Calculated properties

| compound | symmetry | system | measured | theory | remark | result |
|---|---|---|---|---|---|---|
| Al3 P1 Sb2 | I-4m2 | -4.5% biaxial strain in the (001) plane | - | DFT (r2SCAN) | - | length of lattice vector a 4.014 Å; length of lattice vector c 18.56 Å; density 3.947 g/cm^3; average distance from each atom to its closest neighbor 2.503 Å; smallest first-neighbour distance of aluminum 2.405 Å; maximum distance from Al to its first-shell neighbors 2.606 Å |
| Ag1 Ca2 Pt3 | R-3m | on the lattice of Ca2Pt3Cu | - | hybrid DFT (HSE06) | - | computed VBM–CBM gap 0.0 eV |
| Ca1 Li2 O2 | P-3m1 | - | - | MS2 | doubtful: it includes the strain energy of another functional's geometry | formation energy from the elements -2.3 eV/atom |
| Pt1 S2 | R-3m | -1.2% biaxial strain in the (0001) plane | unstrained Pt1 S2 (P-3m1): volume = 18.26 Å³/atom (diffraction) | GFN1-xTB (tight binding) | doubtful: it relaxed to a cell whose proportions differ from the given one's by over 8% | V/N 17 Å³/atom |
| Cr2 Mn1 | Cmcm | -0.8% biaxial strain in the (010) plane | - | CHGNet 0.3.0 (machine-learned potential) | - | elastic strain energy 0.797 meV per atom; average in-plane stress (tensile positive) -1.458 GPa |
| Ga3 Pd1 Sc2 | P3m1 | - | - | DFT (r2SCAN) | - | V/N 18 Å³/atom |
| KNaHfF6 | P312 | - | - | SevenNet-0 (machine-learned potential) | without LO-TO splitting | maximum zone-center phonon frequency (no LO-TO splitting) 559 1/cm |
| Br6 Hf1 Na2 | C2/m | - | - | DFT (r2SCAN) | - | density 4.138 g/cm^3; average distance from each atom to its closest neighbor 2.685 Å; length of lattice vector a 12.62 Å; b lattice parameter 7.549 Å; length of lattice vector c 7.015 Å; lattice parameter β (conventional cell) 122.2 deg |
| Rb2KInBr4 | P2/m | - | - | DFT-PBEsol | - | θ_D^el 139.7 K |
| Al4 Rh3 Ru1 | P4/mmm | - | - | vdW-DF-cx | - | V/N 13 Å³/atom |
| In1 Nb2 S8 Sc1 | P2 | - | - | r2SCAN+D3(BJ)-ATM | - | hole conductivity effective mass (directional harmonic mean) 0.381 mₑ; max. Γ phonon freq. (computed cell) 407.8 1/cm |
| Al4 Ni1 Rh1 Ru2 | Pmm2 | - | - | DFT (r2SCAN) | - | length of lattice vector a 3.009 Å; b lattice parameter 4.134 Å; length of lattice vector c 8.298 Å; density 7.590 g/cm^3; average distance from each atom to its closest neighbor 2.522 Å; smallest first-neighbour distance of rhodium 2.502 Å |
| Mg1 Mo1 O6 Ra1 Sr1 | F-43m | - | - | DFT (r2SCAN) | doubtful | hole conductivity effective mass (directional harmonic mean) 1.687 mₑ |
| Al1 B1 Cu2 S4 | I-4 | +1.6% biaxial strain in the (001) plane, other dimensions held | - | hybrid DFT (HSE06) | - | computed VBM–CBM gap 3.0 eV |
| wurtzite CdSe | - | +2% biaxial strain in the (10-10) plane, other dimensions held | - | DFT (LDA) | - | elastic strain energy 8.208 meV per atom; average in-plane stress (tensile positive) 2.288 GPa |
| Ag2 Hg1 Se3 Sn1 Te1 | Cm | - | - | hybrid DFT (HSE06) | - | computed VBM–CBM gap 0.3 eV |
| Al4 Mo2 Y1 | I4/mmm | - | - | MACE-MPA-0 (machine-learned potential) | - | bulk modulus B 128 GPa |
| S3 Sc2 | R-3c | +0.8% biaxial strain in the (11-20) plane | unstrained S3 Sc2 (Fddd): band gap = 2.8 eV | hybrid DFT (HSE06) | - | computed minimum direct band gap 2.816 eV |
| Al1 Nb1 O6 Sr2 | I4/m | -2.4% uniaxial strain along [110] | - | DFT-PBEsol | - | V/N 12 Å³/atom |
| As1 Cu1 La1 | P63/mmc | on the lattice of LaAgAs | - | hybrid DFT (HSE06) | without LO-TO splitting | maximum zone-center phonon frequency (no LO-TO splitting) 153 1/cm |
| As2 Nb1 | C2/m | +3% biaxial strain in the (100) plane | - | PET-OMat-S (machine-learned potential) | - | elastic strain energy 20.27 meV per atom; average in-plane stress (tensile positive) 5.497 GPa |
| Ba1 Se4 W1 | I41/amd | -2% biaxial strain in the (001) plane | - | hybrid DFT (HSE06) | - | computed VBM–CBM gap 1.6 eV |
| Al2 Ge1 N4 Zn1 | Pm | - | - | DFT (r2SCAN) | - | formation energy from the elements -0.9 eV/atom |
| Al4P3As | R3m | -1% biaxial strain in the (0001) plane | - | PBEsol+D3(BJ) | - | computed VBM–CBM gap 1.1 eV |
| BN | P-6m2 | at 3 GPa | BN (phase not stated) at ambient pressure: thermal conductivity = 60 W/(m K) (ceramic, 298 to 373 K), thermal conductivity = 390 W/(m K) (polycrystal, in the basal plane, 300 K, pyrolytic, 4.4% porosity) | r2SCAN+rVV10 | doubtful: two programs disagree under rev-vdW-DF2 | mean phonon thermal conductivity κ_ph at a temperature of 300 K 303.3 W/(m K); κ_L perpendicular to c at 300 K 447.3 W/(m K); mean phonon thermal conductivity κ_ph at 300 K, excluding phonon-isotope scattering 369.6 W/(m K) |
| Te3 Ti1 | P21/m | - | - | TM | doubtful: it includes the strain energy of another functional's geometry | formation energy from the elements -0.6 eV/atom |
| Bi1 In2 Sb1 Se4 | P2/m | - | - | PET-OMAD-S (machine-learned potential) | - | isotropic shear modulus μ (Hill approximation) 15.01 GPa; Young's modulus (Voigt–Reuss–Hill average) 40.56 GPa; Poisson's ratio ν_H in the Hill approximation 0.351; longitudinal sound speed in the polycrystalline material 3.107 km s⁻¹; transverse acoustic velocity v_T in polycrystalline form 1.488 km s⁻¹; θ_D^el 166.4 K |
| VMnIn2 | F-43m | - | - | MACE-MPA-0 (machine-learned potential) | doubtful: the cell is unstable against strain in DFT | stiffness matrix element C11 68.21 GPa; stiffness matrix element C12 85.68 GPa; stiffness matrix element C44 -49.25 GPa |
| Al1 Ca1 Pt2 Ti1 | I-4m2 | - | - | DFT-PBEsol | - | stiffness matrix element C33 198.9 GPa; stiffness matrix element C44 34.82 GPa; Poisson's ratio ν_H in the Hill approximation 0.377; longitudinal sound speed in the polycrystalline material 4.266 km s⁻¹; transverse acoustic velocity v_T in polycrystalline form 1.896 km s⁻¹; θ_D^el 239.1 K |
| CaAg5 | F-43m | - | - | DFT (r2SCAN) | - | dimensionless electron–phonon coupling λ_el-ph 0.385; electron MFP at 300 K 11.04 nm |
| Mn1 Sn2 | I4/mcm | - | volume = 20.13 Å³/atom (diffraction) | PET-OMat-S (machine-learned potential) | - | V/N 19 Å³/atom |
| ordered AlP0.25As0.75 | Pmm2 | -4.5% uniaxial strain along [001], other dimensions held | - | SOGGA11-X | - | computed minimum direct band gap 3.503 eV |